First-principles data

Ta4Mo5 (P-3m1, No. 164) by EAM (force field) => volume 16.6 Å³ per atom
LiZn2GaS4 (I-42m) by SevenNet-l3i5 (machine-learned potential) => formation energy -0.93 eV per atom
ordered Hf0.25Zr0.75Pd2 (Immm, No. 71) by DFT (PBEsol) => density of states within about 0.4 eV of the Fermi level 0.557 states/eV per atom, highest zone-centre vibration of the computed cell 197.5 cm⁻¹, energy of mixing from HfPd2 and ZrPd2 in the I4/mmm structure -0.027 meV/atom
Sn2As2Te5 (P-3m1, No. 164), ε_biax = -2% in the (0001) plane by rVV10 => calculated band gap 0.25 eV
Ca2CdI5Br (Cm) by r2SCAN+D3(BJ) => density 4.395 g/cm³, mean distance to the nearest neighbour 3.001 Å, lattice constant a 15.73 Å, lattice constant b 4.345 Å, lattice constant c 10.37 Å, β of the conventional cell 104.6 °
CdSn3 (I4/mmm) by MACE-MPA-0 (machine-learned potential) => formation energy 0.06 eV per atom
HgZnSn2Sb4 (I-4, No. 82), [110]–[001] shear strain: +3% by DFT (PBEsol) (remark: without LO-TO splitting) => highest zone-center phonon 188 cm⁻¹
Ba2Pd2SiGe5 (Amm2) by optB88-vdW => volume 22.8 Å³ per atom
TaNbAu3 (Cmcm, No. 63) by DFT (r2SCAN) => density 16.50 g/cm³, mean distance to the nearest neighbour 2.874 Å, lattice constant a 4.112 Å, lattice constant b 20.61 Å, lattice constant c 4.109 Å, mean distance from Nb to its 12 nearest neighbours 2.895 Å
BaSr2NiO4 (C2/c, No. 15) by revM11 => calculated band gap 9.13 eV
Ta2NbB6 (P6/mmm, No. 191) by SCAN => volume 9.1 Å³ per atom
ordered KBr0.5Cl0.5 (Cmmm, No. 65) by DD-r2SCANH => calculated band gap 8.20 eV
LaRhIn2 (Cmcm, No. 63) by DFT-LDA (remark: doubtful: it includes the strain energy of another functional's geometry) => formation energy -0.69 eV per atom
BeAu2Br4 (I-42m) by PBEsol+D3(BJ) => electron effective mass 0.22 electron masses
MgGa2Se4 (R-3m), on the lattice of MgAl2Se4 by vdW-DF3-opt2 => calculated band gap 0.18 eV; vs observed: unstrained MgGa2Se4 (R-3m): band gap = 2.2 eV (290 K, optical absorption)
Ga3AlP2As2 (P3m1, No. 156), +0.8% [1-100] uniaxial strain by MACE-MPA-0 (machine-learned potential) => energy relative to the unstrained cell 0.453 meV/atom, uniaxial stress, positive in tension 0.819 GPa
KLi6BiO6 (R-3m, No. 166) by DFT (r2SCAN) => lattice constant a 8.398 Å, lattice constant c 7.284 Å, density 4.319 g/cm³, mean distance to the nearest neighbour 2.027 Å; vs observed: a = 8.416, c = 7.294 Å (293 K, diffraction)
CsRbK2MgAs2 (R3m, No. 160) by DFT (r2SCAN) => hole mass (harmonic mean over directions) 1.726 m_e
B4N3P (Cm, No. 8) by hybrid DFT (HSE06) => calculated smallest direct gap 2.048 eV
SrAg2 (C2/m, No. 12) by DFT (r2SCAN) => density of states within about 0.4 eV of the Fermi level 0.363 states/eV per atom, highest zone-centre vibration of the computed cell 137.1 cm⁻¹
ZrCo2BSi (I4mm, No. 107) by DFT (r2SCAN) => formation energy -0.66 eV per atom
Zn5S3SeTe (R3m, No. 160), ε_biax = +1.5% in the (10-10) plane by Stillinger-Weber (force field) (remark: without LO-TO splitting) => highest zone-center phonon 442 cm⁻¹
TaW2Mo5 (I4/mmm, No. 139) by PET-OMat-S (machine-learned potential) => elastic constant C44 99.27 GPa, Poisson's ratio (Hill average) 0.305, longitudinal speed of sound in a polycrystal 5.557 km/s, transverse speed of sound in a polycrystal 2.942 km/s, elastic Debye temperature 387.4 K
NiCN2 (P-6m2), at 16 GPa by LDA+U => magnetic moment 0.00 μB per atom
Zr2MnVPt4 (Cmmm, No. 65) by DFT (r2SCAN) => density of states within about 0.2 eV of the Fermi level 0.586 states/eV per atom, spin polarisation near the Fermi level 7.18 %, largest spin moment on one atom 4.120 μB
Au2CuSn (P4/mmm, No. 123) by HISS+SOC => volume 17.3 Å³ per atom
B20 cobalt monosilicide (P2_13, No. 198), +3% [111] uniaxial strain by HISS => calculated band gap 0.00 eV
MgScGa6 (P4/mmm) by DFT (r2SCAN) => density 5.854 g/cm³, mean distance to the nearest neighbour 2.892 Å, lattice constant a 5.813 Å, lattice constant c 4.093 Å, mean distance from the Sc site to its 12 nearest neighbours 2.910 Å
CoZnSb (F-43m, No. 216) by MACE-MPA-0 (machine-learned potential) => lowest optical phonon at the zone centre (negative if imaginary) 138.9 cm⁻¹
NaAuTe (F-43m) by DFT (PBEsol) => longitudinal speed of sound in a polycrystal 3.234 km/s, transverse speed of sound in a polycrystal 1.679 km/s, elastic Debye temperature 192.8 K
Sc6Al2CO (Fm-3m, No. 225) by hybrid DFT (HSE06) => density of states within about 0.2 eV of the Fermi level 0.418 states/eV per atom, shear modulus (Hill average) 87.40 GPa, Young's modulus (Hill average) 206.4 GPa, elastic constant C11 222.0 GPa, elastic constant C12 50.64 GPa, elastic constant C44 88.56 GPa
NbFeNiSi2 (I-4m2, No. 119), using the ZrFeNiSi2 cell parameters by DFT (r2SCAN) => density of states within about 0.2 eV of the Fermi level 0.569 states/eV per atom